* tetragonal ordered Zr0.5Ti0.5O2 (space group P-4m2): GGA-PBEsol calculated lowest direct band-gap energy E_dir 2.399 eV [expt.: Zr0.5Ti0.5O2 (alloy, Pbcn): band gap = 3.65 eV (diffuse reflectance at room temperature)]
* zinc-blende SnC: SevenNet-l3i5 (machine-learned potential) compression modulus 129 GPa
* tetragonal ordered In0.5Al0.5P (space group P-4m2): HSE06 hybrid DFT calculated lowest direct band-gap energy E_dir 2.547 eV [expt.: In0.5Al0.5P (alloy, F-43m): smallest direct gap = 2.61 eV (film, 6e+17 carriers per cm³, p-type cladding layer in laser structure, photoreflectance)]
* monoclinic BaNCSCl (space group P21/m): mBJ calculated lowest direct band-gap energy E_dir 5.240 eV
* monoclinic MgZn2O3 (space group Cm), biaxially strained by +1% in the (001) plane: DFT-LDA electron band mass 0.22 m₀
* SnSSe, 2D sheet: HSE03 calculated band gap 0.59 eV
* open-framework Si (Si24), biaxially strained by -2.25% in the (001) plane, cell otherwise fixed: GGA-PBE (remark: without LO-TO splitting) highest phonon wavenumber at q = 0 (without LO–TO splitting) 557 cm-1 [expt.: unstrained Si (diamond, Fd-3m): highest zone-centre phonon = 520.2 cm⁻¹ (single crystal, 298 K, Raman scattering)]
* BiVTe3, sheet, on the lattice of BiSbTe3: r2SCAN+D3(BJ) (remark: doubtful) ionization potential 4.93 eV
* rhombohedral ordered Zr0.5Ti0.5N (space group R-3m), biaxially strained by +2% in the (0001) plane: CHGNet 0.3.0 (machine-learned potential) V/N 11.1 Å^3/atom
* HfMoN2 (space group P-6m2), +1.5% biaxial strain in the (0001) plane, other dimensions held: GGA-PBEsol mean density of states in a window of roughly ±0.2 eV centred on EF 0.642 states/eV per atom, mean Fermi speed 2.900 10⁵ m/s, E_strain 9.551 meV/atom, direction-averaged in-plane stress σip (positive for tension) 9.918 GPa
* monoclinic ordered Cd0.25Zn0.75Te (space group Cm): WC hole eff. mass (directional harmonic avg.) 0.181 m₀
* tetragonal ordered Ba0.5Sr0.5HfO3 (space group P4/mmm), shear strain of +6.75% between the [001] and [110] directions: GGA-PBE (remark: doubtful: the result may have an error that comes from the set-up or the analysis) electron band mass 0.47 m₀